Simulation summary

Calculations on 2H-LiNbS2 with PBEsol yield a harmonic mean of the directional hole effective masses of 0.582 m₀.

With PET-OMAD-S (machine-learned potential), we obtain for NaLaO2 (sodium lanthanum oxide) in R-3m a mean atomic volume of 15.3 Å3/atom.

With PBEsol, we obtain for AlB2-type tantalum diboride (-1% (11-20) biaxial strain) (remark: without LO-TO splitting) a highest-frequency Γ mode without LO–TO splitting of 848 1/cm.

Calculations on GaAlN2 in P3m1 (-1.2% (0001) biaxial strain) with PBEsol on HSE06 bands+SOC yield a spherically averaged electron mobility μn (300 K) of 1011 cm²/Vs, an average electron mobility in the strained plane at 300 K of 1042 cm²/Vs, an out-of-plane electron mobility at 300 K under in-plane strain of 947.5 cm²/Vs, a p-type carrier mobility at 300 K (orientational average) of 44.23 cm²/Vs, a μp (∥ strained plane, avg., 300 K) of 56.41 cm²/Vs and a component of the hole mobility tensor normal to the strained plane at 300 K of 19.87 cm²/Vs. Experimentally, Al0.5Ga0.5N (alloy, P63mc) has an electron mobility of 33.6 cm²/(V s) (film, doped, 1.4e+18 carriers per cm³, 295 K, Hall mobility, van der Pauw Hall effect). Experimentally, Al0.5Ga0.5N (alloy, wurtzite, P63mc) has a hole mobility of 2.7 cm²/(V s) (film, 2.2e+17 carriers per cm³, p-type, Mg-doped, on AlN/sapphire template).

Calculations on Mg2HgSSe2 in I-4m2 (on the lattice of Cd2HgSSe2) with HSE06@PBE yield a computed lowest direct bandgap of 1.799 eV.

With WC, we obtain for body-centered cubic niobium (remark: doubtful) a N(E) within ~0.4 eV of EF of 1.365 states/eV per atom.

With r2SCAN, we obtain for T2-MgAl2C2 in P-3m1 (at 2 GPa) a harmonic mean of the directional hole effective masses of 0.603 m₀.

Calculations on B2 cobalt aluminide (under uniaxial strain of -2% in the [001] direction) with LDA (remark: doubtful) yield a mean Fermi velocity ⟨vF⟩ of 2.936 10⁵ m/s.

With PBEsol, we obtain for KYS2 in R-3m (-1.5% biaxial strain in the (0001) plane) an εzz (z normal to the (0001) plane) of 0.999 %.

With AM05, we obtain for φ-AgIn2 in I4/mcm (-0.5% biaxial strain in the (001) plane) a N(E) within ~0.2 eV of EF of 0.389 states/eV per atom.

Calculations on antifluorite Na2Se in Fm-3m (at 3 GPa) with PBEsol+SOC yield a computed Eg of 2.17 eV.

Calculations on fcc iridium in Fm-3m with r2SCAN yield a mean atomic volume of 14.2 Å3/atom. As measured, it has a volume of 14.15 Å³/atom (diffraction).

Calculations on WNbMo2 in Fm-3m with r2SCAN yield a computed Eg of 0.00 eV.

Calculations on beta-brass (ZnCu) with PBE yield a K0 of 114 GPa. When it is measured, the bulk modulus is 116.1 GPa (298 K, adiabatic, from single-crystal elastic constants, ultrasonic).

With PBEsol, we obtain for HfRuPtSi2 in I-4m2 a ρ of 11.58 g cm⁻³, an average nearest-neighbor distance of 2.457 Å, a cell length a of 3.929 Å, a unit-cell edge length c of 9.862 Å and a mean Hf-site bond distance (CN = 16) of 3.077 Å.

Calculations on AlSb (aluminum antimonide) in F-43m (under uniaxial strain of +1.5% in the [001] direction) with PBEsol on HSE06 bands+SOC yield a spherically averaged electron mobility μn (300 K) of 419.3 cm²/Vs, a μn (∥ stress, 300 K) of 570.3 cm²/Vs, an average μe perpendicular to the stress direction at T = 300 K of 343.8 cm²/Vs, a p-type carrier mobility at 300 K (orientational average) of 683.0 cm²/Vs, a μh along the stress axis at 300 K of 533.5 cm²/Vs and an average μh normal to the stress axis at 300 K of 757.7 cm²/Vs. In the lab, unstrained AlSb (F-43m) shows an electron mobility of 200 cm²/(V s) (298 K). In the lab, unstrained AlSb (ZnS type, F-43m) shows a hole mobility of 420 cm²/(V s).

Calculations on KTaO3 (KTO) in Pm-3m (under uniaxial strain of -3% in the [001] direction) with rVV10 yield a total energy per atom referenced to zero strain of 16.31 meV per atom and a uniaxial stress (tension positive) of -13.79 GPa.

Calculations on AgAl5 in P2/m with r2SCAN yield a K0 of 95 GPa.

Calculations on Ga2AlN3 in Imm2 with HSE06@PBE yield a computed Eg of 3.79 eV. In experiments on Ga2AlN3 (alloy, P63mc), the band gap is 4.09 eV (film, photoluminescence peak).

With AM05, we obtain for Nb2RuC in P63/mmc a N(E) within ~0.2 eV of EF of 0.616 states/eV per atom.

Calculations on TaGa3 in I4/mmm with PET-MAD-S 1.6 (machine-learned potential) yield a mean atomic volume of 15.5 Å3/atom. Experiment gives it a volume of 16.05 Å³/atom (diffraction).

Calculations on rock-salt quicklime with GW (G₀W₀@PBE) yield a computed Eg of 5.94 eV. As measured, CaO (Fm-3m) has a band gap of 6.9 eV (rocksalt).

Calculations on Hg4TeS3 in P-43m with LDA yield a mean atomic volume of 26.9 Å3/atom.

With PBE, we obtain for NaTiSe2 in R-3m (on the lattice of NaTiS2) a N(E) within ~0.2 eV of EF of 0.580 states/eV per atom and a mean Fermi velocity ⟨vF⟩ of 3.302 10⁵ m/s.

With PBE, we obtain for rock-salt barium selenide in Fm-3m (-2% (001) biaxial strain) a computed lowest direct bandgap of 2.290 eV. In experiments on unstrained BaSe (NaCl type, Fm-3m), the smallest direct gap is 3.66 eV (single crystal, 2 K, direct gap at X point).

With PBEsol on HSE06 bands+SOC, we obtain for GaBP2 in R3m (under uniaxial strain of +1.5% in the [11-20] direction) a spherically averaged electron mobility μn (300 K) of 568.3 cm²/Vs, a μn (∥ stress, 300 K) of 733.7 cm²/Vs, an average μe perpendicular to the stress direction at T = 300 K of 485.6 cm²/Vs, a p-type carrier mobility at 300 K (orientational average) of 624.4 cm²/Vs, a μh along the stress axis at 300 K of 447.4 cm²/Vs and an average μh normal to the stress axis at 300 K of 712.9 cm²/Vs.

With rSCAN, we obtain for CsCl-type LaAg in Pm-3m a N(E) within ~0.2 eV of EF of 0.869 states/eV per atom and a mean Fermi velocity ⟨vF⟩ of 5.222 10⁵ m/s.

Calculations on Ta2CSi in Pmm2 with MACE-MPA-0 (machine-learned potential) yield a mean atomic volume of 14.5 Å3/atom.

With LDA, we obtain for CaHg in R-3m a N(E) within ~0.4 eV of EF of 0.575 states/eV per atom.

With r2SCAN, we obtain for TiNbC2 in P-3m1 a lowest optical phonon frequency at Γ (imaginary shown as negative) of 92.44 1/cm, a phonon-limited basal-plane resistivity at 300 K of 47.71 μΩ cm, a phonon contribution to the c-axis resistivity at 300 K of 53.66 μΩ cm, an electron-phonon coupling constant λ of 0.988 and an average distance an electron travels between collisions at 300 K of 2.954 nm.

Calculations on V3NbN4 in Pm-3m with PBEsol yield a mean atomic volume of 9.1 Å3/atom.

With PBE, we obtain for Cr3Si-type Nb3Sb (under uniaxial strain of -2.4% in the [001] direction) a total energy per atom referenced to zero strain of 9.254 meV per atom and a uniaxial stress (tension positive) of -6.736 GPa.